Simulation summary

DFT (PBEsol) run on Ni (remark: doubtful) finished: elastic constant C12 = 182.4 GPa, Poisson's ratio (Hill average) = 0.291, longitudinal speed of sound in a polycrystal = 6.327 km/s [experimental value: C12 = 150.8 GPa (0 K), Poisson's ratio = 0.306 (293 K), longitudinal speed of sound = 5.814 km/s (293 K, unmagnetized, hard)]